DFT results

Compound	Space group	Case	Functional	Result	measured
InGaAlAs3	Pmm2	-	DFT-LDA	calculated widest DOS gap near the Fermi level EF 0.475 eV; calculated electronic gap between occupied and empty levels 0.475 eV	-
cubic LiZnP	F-43m	Ni substituting for Li, site fraction 1/16	r2SCAN meta-GGA	calculated widest DOS gap near the Fermi level EF 1.255 eV; calculated electronic gap between occupied and empty levels 0.000 eV	undoped LiZnP (F-43m): band gap = 2.04 eV (optical measurement at room temperature)
GaAlInN3	P3m1	-	HSE06@PBE	calculated widest DOS gap near the Fermi level EF 2.585 eV; calculated electronic gap between occupied and empty levels 2.585 eV	-
monoclinic SrTiGeO5	P2_1/c	neutral O vacancy (site 3 of 5), 32 atoms/cell	HSE06+D3(BJ)-ATM	calculated widest DOS gap near the Fermi level EF 3.427 eV; calculated electronic gap between occupied and empty levels 3.427 eV	-
AlSc2N3	I4/mmm	Se substituting for N (next to 1 Al and 5 Sc), 16.7% Se	DFT (PBE)	calculated widest DOS gap near the Fermi level EF 1.623 eV; calculated electronic gap between occupied and empty levels 0.000 eV	-
orthorhombic TiSiO4	Cmmm	-	r2SCAN meta-GGA	calculated widest DOS gap near the Fermi level EF 1.602 eV; calculated electronic gap between occupied and empty levels 1.602 eV	-
Ba2F2BrCl	P4mm	neutral Cu interstitial, 24-atom cell	DFT (PBE)	calculated widest DOS gap near the Fermi level EF 2.780 eV; calculated electronic gap between occupied and empty levels 0.000 eV	-
rhombohedral ZrSiC2	R3m	neutral Zr antisite on the Si site, 28 atoms/cell	DFT-LDA	calculated widest DOS gap near the Fermi level EF 0.817 eV; calculated electronic gap between occupied and empty levels 0.817 eV	-
Zn2SSe	P3m1	Sb substituting for Se (site 2 of 4), 8.33% Sb	DFT (PBEsol)	calculated widest DOS gap near the Fermi level EF 0.672 eV; calculated electronic gap between occupied and empty levels 0.000 eV	-
MgO	Fm-3m	neutral Mg vacancy, 54-atom cell	HSE06 hybrid DFT	calculated widest DOS gap near the Fermi level EF 6.000 eV; calculated electronic gap between occupied and empty levels 0.000 eV; total spin magnetic moment of the cell 2 μ_B; largest single-site spin moment (m_max) 0.239 μ_B	undoped MgO (magnesia, Fm-3m): band gap = 7.8 eV
HfSnO4	F-43m	neutral O vacancy, 24-atom cell	HSE06@PBE	calculated widest DOS gap near the Fermi level EF 4.184 eV; calculated electronic gap between occupied and empty levels 4.184 eV	-
rocksalt ZnO	Fm-3m	Cu substituting for Zn, site fraction 1/16	DFT (PBEsol)	calculated widest DOS gap near the Fermi level EF 0.280 eV	undoped ZnO (phase not stated): band gap = 3.2 eV (near room temperature)